First-principles data

Compound & Space group & experimental value & Theory & V/N [Å3/atom] \\
\hline
Ba4Mn3ScO12 & R-3m & - & r2SCAN+U & 13.3 \\
La3Pd3Ga8 & No. 71 & - & DFT-r2SCAN & 19.6 \\
BaAgIn3 & I4mm & - & DFT-r2SCAN & 28.3 \\
Mg3P2 & No. 164 & Mg3P2 (Pn-3m): volume = 20.75 Å³/atom (diffraction) & DFT-r2SCAN & 19.4 \\
Ba5TaN5 & No. 57 & - & DFT-r2SCAN & 22.2 \\
TiMoB4 & No. 71 & - & DFT-r2SCAN & 8.6 \\
Na2ZnCoF6 & P21/c & - & r2SCAN+U & 11.6 \\
Ba3P3O10Cl & Pca21 & volume = 16.64 Å³/atom (293 K, diffraction) & DFT-r2SCAN & 16.7 \\